Calculations on monoclinic C5Nb6 (C2/m, No. 12) with LDA (VWN) yield a calculated energy band gap of 0.00 eV. When C5Nb6 (phase not stated) is measured, the band gap is 0 eV (a metal, no gap).
With PET-OMat-S (machine-learned potential), we obtain for FeNiPdPt (Pmmm, No. 47) (ε_biax = +2.4% in the (010) plane) an E_strain of 9.945 meV atom⁻¹ and an average of the two in-plane principal stresses (tension taken as positive) of 4.673 GPa.
With LAK, we obtain for AsBiGe2Te5 (P3m1, No. 156) (P3m1 chemical order, 10% hetero-pairs) (remark: doubtful: it includes the strain energy of another functional's geometry) a formation enthalpy of 0.09 eV/atom.
With MACE-MPA-0+D3(BJ) (machine-learned potential), we obtain for cubic perovskite O3SrZr a GH of 90.65 GPa, a Young's modulus (Voigt–Reuss–Hill average) of 229.2 GPa, a c11 of 331.7 GPa, a c12 of 76.92 GPa, a c44 of 71.99 GPa and a ν_VRH of 0.264. Measurements on O3SrZr (Pnma) find a Poisson's ratio of 0.25. Measurements on O3SrZr (perovskite, Pnma) find a Young's modulus of 170 GPa.
With GGA-PBEsol, we obtain for ZrTaGe2 (Pmmm) a formation enthalpy of -0.39 eV/atom.
Calculations on h-NSc with GW (G₀W₀@PBEsol) yield a calculated energy band gap of 1.70 eV. In the lab, NSc (rock salt, Fm-3m) shows a band gap of 1.2 eV (ARPES).
Calculations on Ga3InB2N6 (P3m1) with PET-OMAD-S (machine-learned potential) (remark: doubtful: it includes the strain energy of another functional's geometry) yield a formation enthalpy of 0.18 eV/atom.
Calculations on CNbTa (P-3m1, No. 164) (ε_biax = -0.75% in the (11-20) plane) with r²SCAN yield a mean atomic volume of 13.8 Å³/atom.
Calculations on IrPtGe2 (Pmn21) (+0.8% biaxial strain in the (001) plane) with r²SCAN yield a DOS near EF (about ±0.2 eV) of 0.141 states/eV per atom, an E_strain of 1.872 meV atom⁻¹ and an average of the two in-plane principal stresses (tension taken as positive) of 2.465 GPa.
With GFN1-xTB (tight binding), we obtain for GeSi7 (R3m) (-0.75% biaxial strain in the (0001) plane) a CBM effective mass of 0.33 mₑ.
Calculations on ordered CrW0.5Mo0.5N2 (P3m1, No. 156) (ε_biax = +1.6% in the (0001) plane) with PET-OMAD-S (machine-learned potential) yield a mean atomic volume of 9.1 Å³/atom.
With PBE+D3(BJ), we obtain for MoTe4Ti (P21/m, No. 11) (ε_biax = -1.5% in the (001) plane) a mean atomic volume of 24.6 Å³/atom.
Calculations on AsGa with GGA-PBEsol yield a mean atomic volume of 22.7 Å³/atom. Experimentally, it has a volume of 22.59 Å³/atom (diffraction).
With r²SCAN, we obtain for CMo3N3Ti (P3m1, No. 156) (ε_biax = -1.6% in the (0001) plane) a mean atomic volume of 9.8 Å³/atom.
Calculations on Ru (Fm-3m, No. 225) with optB88-vdW yield a mean atomic volume of 14.0 Å³/atom. In experiments on Ru (P63/mmc), the volume is 13.55 Å³/atom (diffraction).
Calculations on zinc-blende GaSb (F-43m) with GGA-PBEsol yield an empirical Vickers hardness estimate of 4.659 GPa, a speed of sound (longitudinal, polycrystalline) of 4.078 km s⁻¹, a transverse acoustic velocity vT in polycrystalline form of 2.353 km s⁻¹ and a θD from elastic constants of 254.6 K. Experimentally, it has a Knoop hardness of 4.48 GPa (sphalerite, varies by 0.27 GPa with indenter orientation), a longitudinal speed of sound of 4.3 km/s, a transverse speed of sound of 2.52 km/s and a Debye temperature of 265 K.
Calculations on ordered Na0.5Li0.5VO3 (C2/c, No. 15) ((001) biaxial strain, ε∥ = +2%, ε⊥ = 0) with GGA-PBEsol yield a mean nearest-neighbor separation of 1.784 Å, a minimum first-shell coordination distance d_min of V of 1.652 Å and a largest V–ligand distance in the first coordination shell of 1.790 Å.
With r²SCAN, we obtain for ZrTiSiGe (Pmmm) a DOS near EF (about ±0.2 eV) of 0.448 states/eV per atom and an average Fermi velocity of 3.852 10⁵ m/s.
With LAK, we obtain for ordered SrHf0.5Zr0.5O3 (P4/mmm, No. 123) (remark: doubtful) a harmonic mean of the directional hole effective masses of 1.297 mₑ.
Calculations on AgCl2Cs (P-3m1, No. 164) with PW91 yield a mean atomic volume of 30.4 Å³/atom. When AgCl2Cs (Cmcm) is measured, the volume is 29.84 Å³/atom (diffraction).
Calculations on TiNiCu2Al8 (P422) (-2.4% biaxial strain in the (110) plane) with GGA-PBEsol yield a (110) out-of-plane strain of 2.604 %.
With MACE-MPA-0 (machine-learned potential), we obtain for Zn3CSe (Pmmm) (remark: without LO-TO splitting) a maximum zone-center phonon frequency (no LO-TO splitting) of 589 cm-1.
With GGA-PBEsol, we obtain for PtSiZr (P4222, No. 93) (uniaxial [100] strain of +1%, laterally clamped) a mean nearest-neighbor separation of 2.622 Å, a minimum first-shell coordination distance d_min of Zr of 2.652 Å and a largest Zr–ligand distance in the first coordination shell of 3.105 Å.
Calculations on Cd6Se5Te (R3, No. 146) (uniaxial [0001] strain of +3%, laterally clamped) with PBE0@PBE yield a calculated smallest direct gap of 1.960 eV.